Calculated properties

formula  symmetry  system  theory  remark  result  measured
Al1 Sc1 Zr2  P4/mmm, #123  hafnium at the zirconium position (Hf_Zr), 25% Hf substitution  LDA  -  D(E) averaged from about 0.4 eV below to about 0.4 eV above EF 0.970 states/eV per atom  -
(1 0 1) Ga10 Pd1 Sr2 surface  I4/mmm, #139  film thickness 12.9 Å  r2SCAN  -  work function Φ 4.02 eV  -
Au1 Ba2 N2  P-1, #2  neutral nitrogen-site vacancy (V_N), 30-atom host supercell  r2SCAN+D3(BJ)-ATM  -  D(E) averaged from about 0.4 eV below to about 0.4 eV above EF 0.474 states/eV per atom  -
stannite Cu2CdGeTe4  -  -  r2SCAN  -  a-axis length 6.187 Å; lattice parameter c 11.98 Å  a = 6.121, c = 11.913 Å (stannite, 300 K)
In1 Mn2 O6 Sc1  R3, #146  -  r2SCAN  -  highest spin moment of any atom 4.046 μ_B  -
(1 0 1) As1 Co1 Nb4 surface  P4/mcc, #124  film thickness 5.9 Å  r2SCAN  -  D(E) averaged from about 0.2 eV below to about 0.2 eV above EF 0.824 states/eV per atom  -
Gd1 Sn2  Cmcm, #63  -  PBEsol+U+SOC  -  D(E) averaged from about 0.2 eV below to about 0.2 eV above EF 0.462 states/eV per atom; highest spin moment of any atom 6.888 μ_B; largest single-atom μ_orb (magnitude) 0.005 μ_B  -
(11-20) Ni1 O6 Sr1 Te1 surface  P312, #149  film thickness 5.0 Å  HSE06  -  highest spin moment of any atom 0.894 μ_B  -
C3 Si2 W1  -  film, in (010) orientation,, around 14 Å in thickness, indices relative to the ordered structure's axes, outermost C exchanged for Sn  HISS  -  work function Φ 4.15 eV  -
Cr6 La1 S8  R-3, #148  neutral chromium-site vacancy (V_Cr), 30-atom host supercell  r2SCAN  doubtful: the run may have ended in a false, metastable or unconverged electronic or spin state  D(E) averaged from about 0.4 eV below to about 0.4 eV above EF 0.231 states/eV per atom; spin polarization around the Fermi energy 1.18 %; net μ_spin per cell 10 μ_B; highest spin moment of any atom 2.715 μ_B  -
Pt3 Se4  R-3m, #166  iodine at the selenium position (I_Se) (site 2 of 2), substituted fraction x = 1/16  HSE06  doubtful: it includes the strain energy of another functional's geometry  substitution energy E_sub 0.38 eV  -
Al1 Co2 Ta1  Fm-3m, #225  -  LDA  -  net spin moment 0.34 μ_B/atom  saturation moment per atom 0.375 μB
BaPb2C2O6F2  R-3m  sheet, 1 layer  BEEF-vdW  -  IP 5.46 eV  -
SnO  P212121  (010) surface, 13.6 Å film  HSE06  -  average nearest-neighbor distance 2.049 Å; height difference between the highest and lowest nuclei in the film 12.87 Å; minimum atomic pair distance r_min 1.968 Å  -
Cu1 La1 S1 Te1  P21/c, #14  -  r2SCAN+SOC  -  E_f -1.51 eV per atom  -
(1 1 0) C3 Ti2 Zr1 surface  I4/mmm, #139  film thickness 4.4 Å  PBEsol+DMFT  -  largest long-lived d-shell local moment in the paramagnetic state 0.000 μ_B; highest instantaneous on-site magnetic moment of the d electrons 1.484 μ_B; quasiparticle mass enhancement 1.058  -
stannite copper zinc tin sulphide  -  -  MACE-MPA-0 (machine-learned potential)  -  volume per atom 20.4 Å³ per atom  Cu2ZnSnS4 (I-4): volume 20.02 Å³/atom (293 K, diffraction)
Mg4Zn3O7  I4/mmm  -  HSE06  -  computed maximum bandgap in the neighbourhood of the Fermi energy 3.732 eV; computed energy of the lowest unoccupied state relative to the highest occupied state 3.732 eV  -
Al2 Mn1 V1  -  film, in (110) orientation,, approximately 12 Å thick  PBEsol  -  work function Φ 4.66 eV  -
Ba3 Ge4 Ir4  I-42m, #121  cobalt at the iridium position (Co_Ir), substituted fraction x = 1/12  r2SCAN+rVV10  doubtful: it includes the strain energy of another functional's geometry  substitution energy E_sub 1.02 eV  -
(1 0 1) Ag2 Pt3 surface  I4/mmm, #139  film thickness 8.3 Å  optB88-vdW  -  D(E) averaged from about 0.2 eV below to about 0.2 eV above EF 0.879 states/eV per atom  -
Bi2 F8 Ni1  -  tin at the bismuth position (Sn_Bi) in a sheet, substituted fraction x = 1/6  HSE06  not the ground state; doubtful  electron affinity (EA) 5.25 eV  -
Cs2 Li2 O4 Ti1  P-1, #2  nitrogen at the oxygen position (N_O) (site 2 of 4), substituted fraction x = 1/16  r2SCAN+rVV10  -  net μ_spin per cell 1 μ_B; highest spin moment of any atom 0.673 μ_B  -
Cd1 S1 Se1 Zn1  P-4m2, #115  tellurium at the sulfur position (Te_S), substituted fraction x = 1/8  PBEsol  -  substitution energy E_sub 0.87 eV  -